ordered ZnTe0.5S0.5 (Cm) by LDA → computed energy band gap 1.4 eV [measured: ZnTe0.5S0.5 (alloy): band gap 2.36 eV]
rock salt GaN (Fm-3m), biaxial ε_∥ = -4.5%, (001) plane by PBE+D2 → computed energy band gap 0.4 eV [measured: unstrained GaN (hexagonal, P63mc): band gap 3.4 eV]
PbCdSeTe (Amm2), at 4 GPa by PBEsol → unit-cell parameter a 5.762 Å, b 6.000 Å, c 6.128 Å, density 8.248 g/cm3, mean nearest-neighbour (NN) spacing 2.817 Å, shortest Pb nearest-neighbour distance 2.888 Å
Ge2PbC3 (P3m1), -2.25% uniaxial strain along [0001], other dimensions held by r2SCAN → mean nearest-neighbour (NN) spacing 1.901 Å, shortest Ge nearest-neighbour distance 2.050 Å, longest Ge–X distance (X = first-shell neighbor) 2.075 Å
ScAlGa2N4 (R3m), biaxial ε_∥ = +0.8%, (0001) plane by PBE → ε_s 62
WMo3SeTe7 (Pm) by r2SCAN+rVV10 → unit-cell parameter a 6.250 Å, b 3.471 Å, c 14.16 Å, density 7.806 g/cm3, mean nearest-neighbour (NN) spacing 2.716 Å, β (conventional cell) 91.60 °
SnMoS4 (P-6m2) by PBE+D3(BJ) → heat of formation -0.5 eV atom⁻¹
Ruddlesden–Popper K2NiF4 by PBEsol → V/N 15 Å^3/atom [measured: volume 14.99 Å³/atom (diffraction)]
hcp Ag (P63/mmc), -3.6% biaxial strain in the (0001) plane, other dimensions held by EAM (force field) → E_strain 39.17 meV per atom, mean in-plane stress (negative in compression) -11.34 GPa
Co4N (P-43m) by PBEsol → magnetic moment 0.7 Bohr magnetons per atom
ordered Cd0.5Zn0.5S (P3m1) by PBEsol+D3 → effective mass of electrons 0.15 m0
Y2Ti2O3S3 (P-4m2), at 7.5 GPa by LDA → computed energy band gap 0.0 eV